formula & space group & system & method & remark & result & measured \\
\hline
Ba9SrCa2 & P4/mmm, #123 & - & r2SCAN meta-GGA & - & density of states within about 0.4 eV of the Fermi energy 1.402 states/eV per atom & - \\
CsNa4LiBi2 & P3m1, #156 & - & PBEsol+SOC & doubtful: it includes the strain energy of another functional's geometry & formation energy from the elements -0.35 eV atom⁻¹ & - \\
Ca4Ag2InGa & R-3m & Hg substituting for Ga, 1 in 4 & optB88-vdW & doubtful: it includes the strain energy of another functional's geometry & substitutional energy -0.37 eV & - \\
UNI & P4/nmm & - & HSE06+D3(BJ) & doubtful & calculated band gap Eg 1.09 eV & - \\
IrIn3 & Cmcm & (010) surface, 9.6 Å film & HSE06 hybrid DFT & doubtful: it includes the strain energy of another functional's geometry & specific surface energy 0.87 J m⁻² & - \\
PbSnSe2 (001) & Cmmm, #65 & 15.1 Å thick & BEEF-vdW & - & IP 4.31 eV & - \\
In3PAs2 (10-10) & P-3m1, #164 & 13.7 Å thick & r2SCAN meta-GGA & - & work function 4.65 eV & - \\
KBiS2 (potassium bismuth disulfide) & P-3m1, #164 & (10-10) surface, 10.5 Å thick & LAK & - & calculated band gap Eg 2.04 eV & KBiS2 (R-3m): optical gap = 1.55 eV (at room temperature, by diffuse reflectance, on a powder) \\
Nb3Ag2 & Fmmm, #69 & - & HISS & - & volume 17.6 A^3/atom & - \\
Pd6BC & P312, #149 & - & PET-OMAD-S (machine-learned potential) & - & volume 12.8 A^3/atom & - \\
Ru6NiCu2Al5 & P4mm, #99 & iron dopant on a ruthenium site (FeRu) (site 3 of 6), 16.7% Fe doping & r2SCAN meta-GGA & - & largest atomic spin magnetic moment 2.374 μ_B & - \\
W & Pm-3n & (311) surface, 3.6 Å film & DFT (PBEsol) & - & specific surface energy 3.65 J m⁻² & W (Im-3m): mean surface energy = 2.765 J/m² \\
Ca3Cu2O5 & Immm, #71 & neutral oxygen interstitial (O_i), 50-atom host supercell, chemical potentials taken from the elemental phases & MACE-MPA-0 (machine-learned potential) & - & defect formation enthalpy ΔHf 0.39 eV & - \\
GaAlSb2 & P-4m2 & neutral Sb-on-Ga antisite (site 2 of 2), 48-atom cell, from the pure elements & r2SCAN meta-GGA & - & defect formation enthalpy ΔHf 2.18 eV & - \\
BaMnGa3 & P4/mmm, #123 & aluminum dopant on a gallium site (AlGa), substituted fraction x = 1/18 & DFT (PBEsol) & - & substitutional energy 0.33 eV & - \\
LaZnAl & Pnma, #62 & - & r2SCAN meta-GGA & - & density of states within about 0.4 eV of the Fermi energy 0.498 states/eV per atom & - \\
BiNiF6 & R-3, #148 & - & HSE06 hybrid DFT & doubtful & electron spin polarization in an energy window around EF -90.70 % & - \\
Sb4Se3 & R-3m & neutral Se vacancy (6-fold site), 28-atom cell, Sb-rich & PET-OMat-S+D3(BJ) (machine-learned potential) & - & defect formation enthalpy ΔHf 1.51 eV & - \\
Hf5TaC2 & P3m1 & neutral C vacancy (next to 6 Hf), 32-atom cell, from the pure elements & r²SCAN+D3(BJ)-ATM & - & defect formation enthalpy ΔHf 2.63 eV & - \\
PdPt2NiGe2 (11-20) & P3m1, #156 & 6.0 Å thick & DFT (PBEsol) & - & specific surface energy 1.63 J m⁻² & - \\
scheelite-type barium molybdate(VI) & - & (001) surface, 12.6 Å thick & DFT (PBEsol) & - & IP 6.91 eV & - \\
Au3Cu2 & Immm & - & SevenNet-0 (machine-learned potential) & doubtful: it relaxed to a cell whose proportions differ from the given one's by over 8% & formation energy from the elements -0.03 eV atom⁻¹ & - \\
Ba2AuIn3Al4 & P-4m2, #115 & - & HISS & - & density of states within about 0.4 eV of the Fermi energy 0.296 states/eV per atom & - \\
Mg2Rh2Al & P4/mbm, #127 & neutral rhodium-on-aluminum antisite defect (RhAl), 40-atom host supercell, chemical potentials taken from the elemental phases & HSE06 hybrid DFT & doubtful: it includes the strain energy of another functional's geometry & defect formation enthalpy ΔHf 2.52 eV & - \\
Ag2TlAsS4 (100) & I222, #23 & 10.0 Å thick & HSE06 hybrid DFT & - & IP 5.95 eV & - \\
NaSbS2 (sodium metathioantimonite) & - & (001) film, thickness ~11 Å, Tl replacing the outermost Na atoms & r2SCAN meta-GGA & - & IP 4.25 eV & - \\
BiAs5Sb2Se4Te8 & Pm, #6 & - & rev-vdW-DF2 & - & formation energy from the elements -0.07 eV atom⁻¹ & - \\
Ga4BAs3Sb2 (11-20) & R3m, #160 & 8.0 Å thick & DFT (PBEsol) & - & calculated direct band gap 0.729 eV & - \\
Sc2HfS4 & Cmmm & neutral S vacancy (4-fold site), 28-atom cell, from the pure elements & PET-MAD-S 1.6 (machine-learned potential) & - & defect formation enthalpy ΔHf 4.67 eV & - \\
MgMnSi & P4/nmm & - & r2SCAN meta-GGA & doubtful & lowest Γ-point phonon frequency excluding acoustic modes (imaginary reported as negative) 182.1 1/cm & - \\
Hf3Co3Ga & Cmcm, #63 & tin dopant on a gallium site (SnGa), substituted fraction x = 1/6 & HSE06 hybrid DFT & doubtful: it includes the strain energy of another functional's geometry & substitutional energy 0.74 eV & - \\
VSe (vanadium(II) selenide) & Cmcm, #63 & hafnium dopant on a vanadium site (Hf_V), substituted fraction x = 1/16 & r2SCAN meta-GGA & - & lattice constant a 3.844 angstrom; lattice constant b 6.377 angstrom; length of lattice vector c 6.067 angstrom; ⟨d⟩ from the doped site to its 6 NNs 2.698 angstrom; lattice volume change on a per-atom basis 0.618 % & - \\